First-principles data

Formula; Space group; System; Functional; Remark; Result; expt.
Ge3H; -; 2D form, F substituted for the outermost H atoms; PBE+D3(BJ); -; CBM depth below vacuum 7.0 eV; -
tetragonal ZrOS; P4/nmm; neutral Zr vacancy, 48-atom cell, from the pure elements; DFT (PBE); -; energy of formation 9.7 eV; -
ilmenite-type ZnGeO3; R-3; -; PBE0@PBE; -; "calculated widest gap in the density of states around E_F 4.668 eV; calculated ε(lowest unoccupied) − ε(highest occupied) 4.668 eV"; -
Ti2SiGe; P2/m; neutral Ge-on-Ti antisite, under +1.5% of biaxial strain in the (001) plane (on the ordered crystal's own axes), 24-atom cell; DFT (PBE); -; density of states N(E) averaged over approximately E_F ± 0.4 eV 0.612 states/eV per atom; -
Li5NbO5; C2/m; Zn substituting for Li (site 2 of 3), 1 in 15; DFT (PBEsol); -; "a 9.790 angstrom; b lattice parameter 3.994 angstrom; lattice parameter c 5.838 angstrom; mean dopant–neighbour distance over the 5 closest atoms 2.095 angstrom; change in cell volume per atom 1.717 %"; -
NbWSe3Te; P3m1; Nb-site Bi, on 1 of 4 sublattice sites; DFT (r2SCAN); doubtful: it includes the strain energy of another functional's geometry; substitution energy E_sub 4.0 eV; -
ZrSnSe4; P2/m; 2D form, 2-layer-thick film; rVV10; -; work function 5.9 eV; -
In2GaP2Sb; P3m1; (11-20)-oriented surface, 8.5 Å thick film; DFT (PBE); -; "average nearest-neighbor distance 2.533 angstrom; slab thickness between the outermost nuclei 7.747 angstrom; minimum nearest-neighbour distance 2.401 angstrom"; -
PdNi; Pmmn; (001)-oriented surface, 16.2 Å thick film; vdW-DF-cx; -; work function 4.6 eV; -
MoGeSi; I4mm; (110)-oriented surface, 6.9 Å thick film; DFT (PBEsol); -; "average nearest-neighbor distance 2.566 angstrom; slab thickness between the outermost nuclei 4.826 angstrom; minimum nearest-neighbour distance 2.512 angstrom"; -
La4N2S3; Pnnm; (100)-oriented surface, 13.6 Å thick film; HSE03; doubtful: the cells may differ in a second way, such as a distortion that only some of them made, so their differences needn't come from the stated change; calculated lowest direct band-gap energy E_dir 1.305 eV; -
SnO; Pmn21; sheet, 1 layer; optB88-vdW; -; calculated VBM–CBM gap 2.7 eV; SnO (P4/nmm): optical gap = 4.2 eV (nanostructure, 1 layer, electron energy-loss onset)
RuIrCo3; Cm; -; PET-OMat-S (machine-learned potential); -; "Voigt–Reuss–Hill shear modulus 130.6 GPa; Young's modulus (Voigt–Reuss–Hill average) 304.8 GPa; VRH Poisson's ratio 0.166"; -
MoCo2B4; -; (001) surface slab, ~12 Å thick; DFT (r2SCAN); -; work function 5.1 eV; -
FeCoSi4; R-3m; (11-20) surface, 7.6 Å film; DFT (PBEsol); doubtful; "average nearest-neighbor distance 2.298 angstrom; slab thickness between the outermost nuclei 5.917 angstrom; minimum nearest-neighbour distance 2.273 angstrom"; -
geikielite (MgTiO3); -; -; DFT (PBE); -; enthalpy of formation -2.9 eV per atom; formation enthalpy = -1573 kJ/mol (geikielite, rhombohedral, 298 K)
Mg2Pb; Fm-3m; (111)-oriented surface, 8.0 Å thick film; DFT (r2SCAN); -; ionization energy 3.6 eV; -
Ta5Si3; Fmmm; neutral vacancy on the Si sublattice (10-fold site), 32 atoms/cell; DFT (LDA); -; density of states N(E) averaged over approximately E_F ± 0.4 eV 0.380 states/eV per atom; -
Hf3ZrN4; Imm2; (100)-oriented surface, 4.8 Å thick film; DFT (PBE); -; work function 3.7 eV; -
In2Ga3AlP6; P3m1; neutral In-on-P antisite (site 5 of 6), 36-atom cell; DFT (PBEsol); doubtful; "net spin magnetic moment per cell 0.242 μ_B; maximum local spin moment 0.018 μ_B"; -
zinc-blende SnGe; -; (110)-oriented surface, slab thickness 4.3 Å, H-passivated; DFT (PBEsol); -; ionization energy 4.9 eV; -
C49 HfSi2; Cmcm; Si-site Ge (next to 4 Hf and 4 Si), x_Ge = 12.5%; DFT (r2SCAN); -; density of states N(E) averaged over approximately E_F ± 0.4 eV 0.235 states/eV per atom; -
Si2CGe; P3m1; neutral Si-on-C antisite (site 2 of 2), 32-atom host supercell, chemical potentials taken from the elemental phases; DFT (r2SCAN); doubtful: it includes the strain energy of another functional's geometry; energy of formation -0.2 eV; -
IrPtSi2; Pmn2_1; Si-site Bi (site 1 of 2), on 1 of 16 sublattice sites; DFT (PBE); -; density of states N(E) averaged over approximately E_F ± 0.4 eV 0.188 states/eV per atom; -
NiCo2S4; I4_1/amd; neutral S-on-Ni antisite, 28-atom host supercell, chemical potentials taken from the elemental phases; revTPSS; doubtful: it includes the strain energy of another functional's geometry; energy of formation 3.3 eV; -
MgSn5O6; Cm; neutral vacancy on the Sn sublattice (site 5 of 5), 36-atom host supercell, chemical potentials taken from the elemental phases; DFT (LDA); doubtful: it includes the strain energy of another functional's geometry; energy of formation 2.6 eV; -
In2AlAsSb2; Imm2; (010)-oriented surface, 13.2 Å thick film; DFT (r2SCAN); -; ionization energy 4.8 eV; -
PbCdTe2; -; neutral Te-on-Cd antisite in a sheet, 36 atoms/cell; PBE+D3(BJ); doubtful: the moment doesn't fit the electron count, so bands are partly filled on this k-mesh; "calculated widest gap in the density of states around E_F 0.259 eV; calculated ε(lowest unoccupied) − ε(highest occupied) 0.000 eV"; -
Al5InN6; C2/m; (010)-oriented surface, 4.4 Å thick film; DFT (r2SCAN); doubtful: it includes the strain energy of another functional's geometry; surface formation energy 3.9 J m⁻²; -
CoCdAs; P4/nmm; (100)-oriented surface, 4.0 Å thick film; DFT (PBEsol); -; surface formation energy 0.9 J m⁻²; -
RhCo; P-6m2; (11-20)-oriented surface, 4.0 Å thick film; DFT (PBE); -; net magnetic moment μ 1.5 Bohr magnetons per atom; -
BiInS3; -; sheet; HSE06@PBE; -; "calculated widest gap in the density of states around E_F 2.138 eV; calculated ε(lowest unoccupied) − ε(highest occupied) 2.138 eV"; -